crystal, space group, system, experiment, theory, result
K3H2F, I4/mmm, -, -, r²SCAN, theoretical smallest direct gap 4.474 eV
SnGeSSe, R3m, +4.5% biaxial strain in the (0001) plane, -, r2SCAN+rVV10, theoretical smallest direct gap 0.423 eV
TiSi3C4, Amm2, "biaxial ε∥ = -1%, (001) plane", -, M08-SO, theoretical smallest direct gap 5.087 eV
YSc2GaN4, Cmmm, -1.6% biaxial strain in the (001) plane, -, r2SCANh, theoretical smallest direct gap 1.419 eV
MgZn3S3Te, P3m1, cell parameters taken from CdZn3S3Te, -, evGW@r2SCAN, theoretical smallest direct gap 1.735 eV
BiInTe3, P21/m, -, -, optB86b-vdW, theoretical smallest direct gap 0.641 eV
Rb3Al2GaBi3H3, R3, +1% uniaxial strain along [1-100], -, HSE06, "theoretical smallest direct gap 0.804 eV; energy relative to the unstrained cell 0.427 meV/atom; uniaxial stress, positive in tension 0.481 GPa"
SrMgC2O6, R-3, -2% biaxial strain in the (0001) plane, -, HISS+SOC, theoretical smallest direct gap 8.390 eV
Li2HgBr4, I-42m, 1 GPa, -, M06, theoretical smallest direct gap 4.217 eV
Ga2Al2N3P, Cmm2, -, -, LAK, theoretical smallest direct gap 0.672 eV
trihafnium tetranitride, R-3m, -, "Hf3N4 (cubic Th3P4 type, I-43d): band gap 1.8 eV (nearly direct; spectroscopy combined with theory, soft X-ray spectroscopy)", LDA+U, theoretical smallest direct gap 1.557 eV
rubidium hexachlorostannate(IV), P-3m1, -, "Rb2SnCl6 (Fm-3m): optical gap 4.42 eV (powder, diffuse reflectance)", LAK, theoretical smallest direct gap 3.357 eV
TlSbF6, C2/m, -, -, rMGGAC, theoretical smallest direct gap 4.503 eV
Y2Sc2AlN5, R3m, -, -, evGW0@r2SCAN, theoretical smallest direct gap 1.821 eV
In2AlGaB2As6, P1, -, -, PBEsol, theoretical smallest direct gap 0.356 eV
Ag2TiS3, Cmc21, -, -, HSE06, theoretical smallest direct gap 1.391 eV
InAl2As3, Imm2, -, -, PBEsol0, theoretical smallest direct gap 2.441 eV
ordered BeS0.5Se0.5, P-4m2, 1.5 GPa, -, r²SCAN, theoretical smallest direct gap 3.181 eV
B3N2As, C222, on the lattice of B3N2P, -, HSE06, theoretical smallest direct gap 1.508 eV
SO2, Aea2, at 2 GPa, -, PBE0-1/3, theoretical smallest direct gap 6.564 eV
GaAl2P2Sb, I-4m2, "biaxial ε∥ = +1%, (001) plane", -, PBEsol+D3(BJ), theoretical smallest direct gap 1.025 eV
ordered In0.5Al0.5N, Pmn21, -, "In0.5Al0.5N (alloy, wurtzite, P63mc): optical gap 2.56 eV (film, sputtered on sapphire, degenerate n-type 10^20-10^21 cm-3, Burstein-Moss shifted)", vdW-DF3-opt2, theoretical smallest direct gap 0.994 eV
ScInW2O8, P-3m1, at 6 GPa, -, TASK, theoretical smallest direct gap 3.068 eV
B1 cadmium(II) sulfide, -, +0.5% axial strain in the [110] direction, unstrained CdS (P63mc): band gap 2.4 eV (bulk), sX-LDA, theoretical smallest direct gap 2.188 eV